Compound & Space group & System & Method & Result & experimental value \\
\hline
Mo$_3$Zn$_2$Li$_2$N$_6$ & P3m1 & temperature: 300 & r²SCAN & r2SCAN-BTE phonon thermal conductivity at 300 K, maximised over all directions 19.31 W/(m K); average LTC at 300 K excluding isotope scattering, from r2SCAN Boltzmann transport calculations 14.76 W/(m K); τ$_{4ph}$⁻¹/τ$_{tot}$⁻¹ for heat-carrying modes (r2SCAN-BTE, T = 300 K) 12 %; phonon mean-free-path at a normalised accumulated thermal conductivity of 0.5 at 300 K (Peierls–Boltzmann equation, r²SCAN) 14.5 nm; aa component of the lattice thermal conductivity tensor at 300 K (BTE with r2SCAN force constants) 19.31 W/(m K); lattice contribution to the thermal conductivity along b at 300 K (Boltzmann transport, r2SCAN meta-GGA) 19.31 W/(m K) & - \\
monoclinic lithium hexafluorozirconate & P2$_1$/c & - & r²SCAN & average volume per atom 11 Å³/atom & volume 10.71 Å³/atom (293 K, diffraction) \\
Au$_2$MgY & Fm-3m & - & r²SCAN & ρ$_{calc}$ 10.27 g/cc; ΔE vs. competing phases 9 meV/atom; E$_{coh}$ 3.98 eV/atom; density of states at the Fermi level 0.47 per eV per atom & - \\
FeMnSi & P-3m1 & - & r²SCAN & magnetic moment per atom 0.4 μB per atom & - \\